DFT results

With DFT (PBE), we obtain for CoNiGe2 (space group Pmm2) a density of 8.332 g/cc, a ⟨dNN⟩ of 2.402 Å, a lattice constant a of 3.130 Å, a unit cell dimension b of 3.427 Å, a length of lattice vector c of 4.885 Å and an average nearest-neighbor distance at the 6-coordinate Ge site of 2.458 Å.
Calculations on Y2ScGaN4 (space group R3m, #160) with DFT (PBE) yield a conduction-band effective mass of 0.29 m0.
Calculations on CdSn3O4 (space group Cm, #8) with DFT-LDA yield a calculated energy band gap of 0.82 eV.
With r2SCAN meta-GGA, we obtain for Mg3FeSi2O8 (space group Pmc21, #26) (+1.5% uniaxial strain along [010]) an average volume per atom of 10.5 Å³/atom.
Calculations on HfZr2TiO8 (space group P-4m2, #115) with DFT (PBE) yield a calculated energy band gap of 2.29 eV.
Calculations on ScPb2NbO6 (space group Pmm2, #25) with SevenNet-l3i5 (machine-learned potential) yield an E_form of -2.25 eV/atom.
With GFN1-xTB (tight binding), we obtain for 6H-silicon carbide (+0.5% uniaxial strain along [11-20]) a directionally averaged hole effective mass (harmonic mean) of 0.891 m0, an energy relative to the unstrained structure of 0.308 meV atom⁻¹ and an applied uniaxial stress (σ > 0 for tension) of 1.749 GPa. As measured, unstrained SiC (6H, P63mc) has a hole mass of 1 m_e (single overall value).
With r²SCAN+D3(BJ), we obtain for TiMo3S8 (space group P-6m2, #187) (-3% biaxial strain in the (0001) plane) a lattice constant a of 3.108 Å, a length of lattice vector c of 24.73 Å, a density of 4.751 g/cc, a ⟨dNN⟩ of 2.383 Å, a shortest Mo–neighbor distance in the first coordination shell of 2.386 Å and a longest Mo bond length in the first coordination shell of 2.387 Å.
With DFT (PBE), we obtain for Ta4GeC3 (space group P-43m, #215) an average volume per atom of 16.4 Å³/atom.
With DFT (PBE), we obtain for InAl2AsBi2 (space group Cm) an E_form of -0.06 eV/atom.
With PBE+U, we obtain for Gd3Al2Sb3P6 (space group I-43m, #217) a maximum site-projected spin moment of 7.050 μB.
With GFN1-xTB (tight binding), we obtain for wurtzite indium(III) arsenide (space group P63mc, #186) an average volume per atom of 28.1 Å³/atom. Experiment gives InAs (F-43m) a volume of 27.79 Å³/atom (diffraction).
With DFT (PBE), we obtain for Cu6SnGe (space group Pmm2, #25) (-0.8% uniaxial strain along [010]) a density of electronic states g(E) within roughly 0.2 eV on either side of the Fermi level of 0.279 states/eV per atom, an energy relative to the unstrained structure of 0.235 meV atom⁻¹ and an applied uniaxial stress (σ > 0 for tension) of -0.542 GPa.
With PBE+D3(BJ), we obtain for ZrI4 (space group P2/c) (-2.4% uniaxial strain along [100]) an energy relative to the unstrained structure of 1.267 meV atom⁻¹ and an applied uniaxial stress (σ > 0 for tension) of -0.400 GPa.
Calculations on RuNi3Si4 (space group Pm, #6) (+1% biaxial strain in the (001) plane) with r2SCAN meta-GGA yield a calculated energy band gap of 0.00 eV.
With HSE06@PBE, we obtain for antifluorite potassium selenide (+1.5% biaxial strain in the (001) plane) a calculated energy band gap of 2.96 eV.
Calculations on PtNi3Si4 (space group Pm, #6) (-0.5% biaxial strain in the (001) plane) with MACE-MPA-0 (machine-learned potential) yield an energy relative to the unstrained structure of 0.480 meV atom⁻¹ and a ⟨σ∥⟩ (tension positive) of -1.199 GPa.
With DFT (PBEsol), we obtain for Ba2TiVS6 (space group P-3m1, #164) an average volume per atom of 21.4 Å³/atom.
Calculations on Li7TaO6 (space group R3, #146) (+1.5% uniaxial strain along [1-100], other dimensions held) with DFT (PBE) (remark: doubtful) yield a conduction-band effective mass of 2.38 m0.
Calculations on Li2PdIn (space group F-43m, #216) with DFT (PBE) yield a lowest ω_opt(Γ) (< 0 if imaginary) of 132.9 1/cm.
With DFT (PBEsol), we obtain for BaLaRu2O6 (space group Fm-3m, #225) a density of electronic states g(E) within roughly 0.2 eV on either side of the Fermi level of 0.639 states/eV per atom, a spin polarisation near the Fermi level of -30.95 % and a maximum site-projected spin moment of 0.806 μB.
Calculations on BaMg4La (space group F-43m, #216) with r2SCAN meta-GGA yield a density of electronic states g(E) within roughly 0.2 eV on either side of the Fermi level of 0.819 states/eV per atom.
With DFT (PBE), we obtain for zinc-blende ZnTe (+2% biaxial strain in the (111) plane) an energy relative to the unstrained structure of 6.238 meV atom⁻¹ and a ⟨σ∥⟩ (tension positive) of 1.719 GPa.
With r2SCAN meta-GGA, we obtain for Hf3Ti5N8 (space group P2/m, #10) (+3% biaxial strain in the (001) plane) a longest Ti bond length in the first coordination shell of 2.271 Å and a lattice strain Δd/d0 of the (001) planes of -2.013 %.
With PBEsol+D3, we obtain for KO3Br (space group R3m, #160) (-1% biaxial strain in the (0001) plane) (remark: doubtful: it relaxed to a cell whose proportions differ from the given one's by over 8%) a conduction-band effective mass of 0.53 m0.
With DFT (PBE), we obtain for aluminium selenide (space group R-3c, #167) a calculated energy band gap of 1.22 eV. In experiments on Al2Se3 (defect wurtzite, P63mc), the band gap is 3.1 eV (300 K).
With DFT (PBEsol), we obtain for a two-dimensional structure of InGaS2 (on the lattice of InGaSe2) a calculated energy band gap of 1.22 eV.
Calculations on Pt3Al (space group Pm-3m, #221) (+1.6% biaxial strain in the (001) plane, other dimensions held) with AM05 yield a density of electronic states g(E) within roughly 0.2 eV on either side of the Fermi level of 0.723 states/eV per atom and a mean Fermi velocity ⟨vF⟩ of 3.726 10⁵ m/s.
Calculations on CoNi2Si6 (space group I4/mmm) with PET-OMat-S (machine-learned potential) yield an average volume per atom of 13.0 Å³/atom.
With DFT (PBEsol), we obtain for Cu2Ga2S3Se (space group C2, #5) (remark: without LO-TO splitting) a maximum zone-center phonon frequency (no LO-TO splitting) of 354 1/cm.
With DFT (PBEsol), we obtain for CoAu2Cu (space group C2/m) (at 12 GPa) a longest Co bond length in the first coordination shell of 2.748 Å and a relative change in volume ΔV/V0 of -5.711 %.
Calculations on WTiV2O8 (space group P2/m, #10) (-3% uniaxial strain along [001]) with DFT (PBE) yield an average volume per atom of 10.6 Å³/atom.